Simulation summary

Task: estimate the PBEsol result for AgV2Sb3 (P-4m2, tetragonal) (fixed AgHf2Sb3 cell).
Answer: largest single-site spin moment (m_max) 1.228 Bohr magnetons

Q: What does r2SCAN give for Ca2MnMoO6 (R-3m, rhombohedral)?
A: The largest single-site spin moment (m_max) is 4.390 Bohr magnetons.

Task: estimate the PBE+U result for Cs3MnF6 (P-1, triclinic).
Answer: largest single-site spin moment (m_max) 3.830 Bohr magnetons

Q: What does HSE06 give for CuCr2S2Te2 (Cm, monoclinic) (-2.25% equibiaxial strain in (100))?
A: The largest single-site spin moment (m_max) is 3.198 Bohr magnetons.

Task: estimate the PBE result for antiperovskite Fe3RhN (-0.5% equibiaxial strain in (001)).
Answer: largest single-site spin moment (m_max) 2.516 Bohr magnetons, strain energy 0.607 meV/atom and average of the two in-plane principal stresses (tension taken as positive) -1.763 GPa

Task: estimate the PBE result for Cd4Mn2S3Se3 (P3m1, trigonal) (fixed Cd4Zn2S3Se3 cell).
Answer: largest single-site spin moment (m_max) 4.761 Bohr magnetons

Q: What does PBEsol give for RuCoSi2 (P2_1, monoclinic) (-2% equibiaxial strain in (001))?
A: The largest single-site spin moment (m_max) is 0.000 Bohr magnetons, the strain energy is 9.936 meV/atom and the average of the two in-plane principal stresses (tension taken as positive) is -7.107 GPa.

Q: What does PBEsol give for copper(II) hexafluorotitanate (P-1, triclinic)?
A: The largest single-site spin moment (m_max) is 0.741 Bohr magnetons.

Q: What does r2SCAN give for Na4Mn5O12 (P-3, trigonal)?
A: The largest single-site spin moment (m_max) is 3.000 Bohr magnetons.

In the lab, unstrained BaNi2P2O8 (R-3) shows an ordered moment of 2 μB (for Ni, 4.2 K, neutron diffraction).
Q: What does PBEsol give for BaNi2P2O8 (R-3, rhombohedral) (+1.5% equibiaxial strain in (10-10))?
A: The largest single-site spin moment (m_max) is 1.561 Bohr magnetons, the strain energy is 1.971 meV/atom and the average of the two in-plane principal stresses (tension taken as positive) is 2.121 GPa.

In experiments on MgMnO3 (R-3), the ordered moment is 2.527 μB (for Mn, 3 K, powder neutron diffraction).
Q: What does PBE+U give for ilmenite-type MgMnO3?
A: The largest single-site spin moment (m_max) is 3.130 Bohr magnetons.

Task: estimate the PBE+U result for RbScCo2F10 (Pmma).
Answer: largest single-site spin moment (m_max) 3.210 Bohr magnetons

Q: What does PBE+U give for Cs2LiGdCl6 double perovskite?
A: The largest single-site spin moment (m_max) is 6.850 Bohr magnetons.

Task: estimate the LAK result for HfVO4 (Pmn2_1, orthorhombic).
Answer: largest single-site spin moment (m_max) 1.009 Bohr magnetons

Task: estimate the PBE+U result for RbEu2Nb3O10 (P4/mmm, tetragonal).
Answer: largest single-site spin moment (m_max) 6.680 Bohr magnetons

Q: What does PBE give for ZrNb2Co2Pd7 (Pmmn, orthorhombic)?
A: The largest single-site spin moment (m_max) is 0.350 Bohr magnetons.

Q: What does PBE give for MgCoO2 (Cm, monoclinic)?
A: The largest single-site spin moment (m_max) is 2.365 Bohr magnetons.

Task: estimate the r2SCAN result for Mg2CrBiO6 (Cmcm, orthorhombic).
Answer: largest single-site spin moment (m_max) 0.980 Bohr magnetons

Task: estimate the PBEsol result for Ti2CrPt (Fm-3m, cubic) (fixed Ti2MoPt cell).
Answer: largest single-site spin moment (m_max) 0.000 Bohr magnetons, Poisson's ratio (Voigt–Reuss–Hill average) 0.324, aggregate compressional wave velocity V_P 5.068 km s⁻¹, v_t (polycrystal) 2.587 km s⁻¹ and θ_D^el 349.9 K

Task: estimate the PBE result for Ti4Co7Ge6 (Im-3m, cubic).
Answer: largest single-site spin moment (m_max) 0.000 Bohr magnetons

Measurements on CuSO4 (CuSO4 type, Pnma) find an ordered moment of 0.8 μB (for Cu, neutron diffraction).
Task: estimate the HSE06 result for cupric sulfate (F-43m, cubic).
Answer: largest single-site spin moment (m_max) 0.651 Bohr magnetons

Task: estimate the r2SCAN result for Sr2VOF6 (Cc, monoclinic).
Answer: largest single-site spin moment (m_max) 1.020 Bohr magnetons

Q: What does HSE06 give for NaMnH3 (Pm-3m) (-0.75% biaxial strain in the (111) plane) (remark: not the ground state)?
A: The largest single-site spin moment (m_max) is 4.186 Bohr magnetons.

Q: What does PBE give for Mn2ZrTiO6 (R3) (+1.5% biaxial strain in the (0001) plane)?
A: The largest single-site spin moment (m_max) is 4.713 Bohr magnetons.